Computed values

formula & experimental value & functional & volume per atom [Å³ per atom] \\
\hline
AlB2-type MgB₂ & volume = 9.68 Å³/atom (diffraction) & r2SCAN+rVV10 & 10 \\